Computed values

formula  symmetry  system  experiment  method  remark  result
InYSr₂Se₅  Cmc2₁  -  -  MACE-MPA-0 (machine-learned potential)  -  bulk modulus 35 GPa
Na₆CTe  P6̄m2  on the lattice of Ag6CTe  -  PBE  -  mean distance to the nearest neighbour 2.511 Å; mean distance from the Na site to its first shell of neighbours 2.846 Å
AlGaP₂  R3m  -3.6% biaxial strain in the (0001) plane, other dimensions held  -  GFN1-xTB (tight binding)  -  energy relative to the unstrained cell 33.41 meV/atom; mean in-plane stress, positive in tension -7.442 GPa
Hg₄S₂SeTe  P3m1  P3m1 order with 20% unlike pairs  -  MACE-MPA-0 (machine-learned potential)  -  energy relative to the P3m1 order with 40% unlike pairs 1.498 meV/atom
1T-hafnium disulphide  P3̄m1  -  -  PBE+D3(BJ)  -  lowest optical phonon at the zone centre (negative if imaginary) 156.8 cm⁻¹
CrMo₅N₆  C2/m  -1% biaxial strain in the (001) plane  -  PBEsol  -  longest distance from Mo to its first shell of neighbours 2.179 Å; strain normal to the (001) plane 0.562 %
ZrHf₄Se₁₀  P3̄m1  +2.4% biaxial strain in the (0001) plane  -  PBE+D3(BJ)  -  theoretical band gap 0.25 eV
SnHfS₃O  Cm  +1.2% uniaxial strain along [010]  -  PET-OMat-S (machine-learned potential)  -  volume 21.5 Å³/atom
AsAl2BN4  Pm  -  -  PBE  -  volume 9.8 Å³/atom
Ge₃Si₅  Pmm2  +1% biaxial strain in the (001) plane  -  GW (G₀W₀@PBE)  doubtful: the step to a band edge, which was taken from another method's bands, may not hold here  theoretical band gap 0.68 eV
MgCdSTe  P3m1  -  -  PET-MAD-S 1.6 (machine-learned potential)  -  volume 29.0 Å³/atom
CsNO  Amm2  -  -  r2SCAN  -  lattice constant a 3.653 Å; lattice constant b 5.239 Å; lattice constant c 6.568 Å; density 4.304 g/cm³; mean distance to the nearest neighbour 1.890 Å
Zr₂SnO₆  C2  -  -  rigid-ion Morse (force field)  doubtful  volume 26.5 Å³/atom
Fe₉Re  P6̄m2  -  -  PET-OMat-S (machine-learned potential)  -  lowest optical phonon at the zone centre (negative if imaginary) 42.51 cm⁻¹
Mo₂NbEr  P2/m  on the lattice of ZrNbMo2  -  PBEsol  -  mean distance to the nearest neighbour 2.733 Å; mean distance from the Er site to its 14 nearest neighbours 3.007 Å
Bi₄FeMg₃Sr₃  P6₃mc  -  -  PBE  -  largest spin moment on one atom 2.640 μB
PdTiGe  P6̄2m  -  volume = 15.52 Å³/atom (293 K, diffraction)  PBEsol  -  volume 15.2 Å³/atom
Al₂InAs₃  C222  -  -  PBEsol  -  volume 24.5 Å³/atom
antimony triselenide  -  nanosheet, +2% biaxial strain in its plane  -  PBEsol  -  electron affinity 4.62 eV
GeSi7  P-43m  -  -  GFN1-xTB (tight binding)  -  shear modulus (Hill average) 44.53 GPa; Young's modulus (Hill average) 113.1 GPa; elastic constant C11 125.7 GPa; elastic constant C12 60.10 GPa; elastic constant C44 54.65 GPa
GaBP2  R3m  -0.5% uniaxial strain along [0001]  -  MACE-MPA-0 (machine-learned potential)  -  volume 15.8 Å³/atom
copper monoselenide  P4/nmm  -  -  LDA  doubtful: it includes the strain energy of another functional's geometry  energy relative to the P63/mmc structure 22.79 meV/atom
RuTiSr₂O₆  I4/m  +0.8% biaxial strain in the (001) plane  -  PBEsol  doubtful  mean in-plane stress, positive in tension 2.961 GPa; spin polarisation near the Fermi level -41.07 %
AuPtCs₂H₆  Fm3̄m  -  -  revPBE  doubtful: it includes the strain energy of another functional's geometry  energy of formation -0.11 eV/atom
VAu₄O₄  I4̄2m  -  -  PBEsol  -  density of states within about 0.2 eV of the Fermi level 0.363 states/eV per atom
magnesium metasilicate  R32  -2.4% uniaxial strain along [1-100]  unstrained MgSiO3 (enstatite, Pbca): band gap = 8.8 eV (300 K, normal-incidence specular reflectance)  HSE06@PBE  -  theoretical smallest direct gap 7.012 eV
Ga₃AsSb₂  Imm2  -  -  PBEsol  -  volume 26.6 Å³/atom
Ni₃K₂SiAs₄  C222  -  -  PBE  -  lattice constant a 5.249 Å; lattice constant b 14.90 Å; lattice constant c 5.248 Å
ruthenium monosilicide  Fm3̄m  -  RuSi (phase not stated): formation enthalpy = -67 kJ/mol (298 K)  PBE  -  energy of formation 0.02 eV/atom
zinc metastannate  R32  -  -  r2SCAN  -  energy of formation -1.75 eV/atom
AuBi3  P4/mmm  at 1 GPa  -  SevenNet-0 (machine-learned potential)  -  volume 31.6 Å³/atom
Ag3Fe3CrO8  C2/m  -  -  r2SCAN  -  largest spin moment on one atom 3.980 μB